Simulation summary

## LaYP₂ (R3̄m), Se_P, doped with 7.14% selenium
PBEsol results
DOS near EF (about ±0.4 eV): 0.138 states/eV per atom

## Eu2GeAs2 (Cmc21)
PBEsol results
DOS near EF (about ±0.4 eV): 2.232 states/eV per atom
degree of spin polarisation around EF: 94.62 %
maximum local spin moment: 6.584 μ_B

## BaGaTaO5 (C2/c)
PBEsol results
cell volume per atom: 14.4 A^3/atom

## Ba₂Sr₆Au (Fm3̄m)
PBEsol results
lowest zone-center optical phonon frequency (negative if imaginary): 32.75 cm-1

## HfZrTi2N4 (P4/mmm), Ge substituting for Ti, 1 in 8
vdW-DF-C09 results
remark: doubtful: it includes the strain energy of another functional's geometry
energy of substitution: 5.27 eV

## NaFeGe₂O₆ pyroxene
HISS results
remark: not the ground state
maximum local spin moment: 4.226 μ_B
experiment: ordered moment = 3.857 μB (for Fe, 1.5 K, neutron powder diffraction)

## Nb₅Pt₄Cu(110) slab (P4/mmm), 3.9 Å slab
r2SCAN results
remark: doubtful
DOS near EF (about ±0.2 eV): 1.132 states/eV per atom

## Sr4Ta3NbO14 (Amm2)
SevenNet-l3i5 (machine-learned potential) results
cell volume per atom: 14.5 A^3/atom

## MgGa₂GeN₄ (I4̄2m)
PBEsol+D3 results
theoretical lowest direct bandgap: 2.199 eV

## ScZrRuCo (P4mm), (110) surface, 4.5 Å film
r2SCAN results
remark: doubtful: it includes the strain energy of another functional's geometry
E_surf: 2.02 J m-2

## Pb₄SeTe₃ (Pmmm), Ga_Pb (site 2 of 3), 1 of 16 replaced
r2SCAN results
unit cell dimension a: 4.520 Å
b-axis lattice constant: 6.451 Å
lattice constant c: 9.067 Å
average bond length at the dopant site (6 nearest neighbors): 3.163 Å
relative change in volume per atom: -1.576 %

## Co₂Ni₃Al₅ (C2/m)
r2SCAN results
mean nearest-neighbour (NN) distance of nickel for a coordination number of 8: 2.469 Å

## RbO₈ (P4/mmm), V_O×, 36 atoms/cell
r²SCAN+D4 results
DOS near EF (about ±0.4 eV): 0.358 states/eV per atom

## V5Mo3 (P4/mmm)
HSE06 results
DOS near EF (about ±0.4 eV): 0.888 states/eV per atom

## Nb₅Si₃ (P6₃/mcm)
WC results
DOS near EF (about ±0.4 eV): 0.720 states/eV per atom

## V₄O₉Br (Cm), dopant pair: middle
PET-OMat-S (machine-learned potential) results
defect pairing energy (negative when pairing is favourable): 0.872 eV

## In₃Ga₂Sn₂(100) slab (C2/m), 5.1 Å slab
r2SCAN results
vacuum work function: 4.20 eV

## La₃Y₃ScSe₈ (R3̄m), V_Se× (5-fold site), 30 atoms/cell
r2SCAN results
average outward relaxation of the first-neighbor shell around the defect: -0.018 Å
largest displacement magnitude among host-lattice atoms: 0.072 Å

## TaNbMoRh (F4̄3m), Rh_Nb×, 32 atoms/cell
r2SCAN results
DOS near EF (about ±0.4 eV): 0.770 states/eV per atom

## La₃CdAlS₇ (P6₃), Alᵢ×, 24 atoms/cell
r2SCAN results
largest displacement magnitude among host-lattice atoms: 2.034 Å

## YSc₂In₃N₆ (Pmm2), Cd_In (site 1 of 3), 1 of 6 replaced
r²SCAN+SOC results
energy of substitution: 1.79 eV

## TaNi6Zn (P-6m2), neutral Zn-on-Ni antisite (site 1 of 2), 24-atom cell
HSE12 results
remark: doubtful: the average over energy may be far from the value at the Fermi level itself, and can even change the other way
DOS near EF (about ±0.4 eV): 0.273 states/eV per atom

## Nb2WCrC2 (P4mm)
PBEsol results
remark: without LO-TO splitting
highest phonon wavenumber at q = 0 (without LO–TO splitting): 689 cm-1

## RbAuZnS2 (Cmme), neutral Zn-on-Au antisite, 30-atom cell, from the pure elements
HSE06 results
remark: doubtful: it includes the strain energy of another functional's geometry
formation energy: 1.18 eV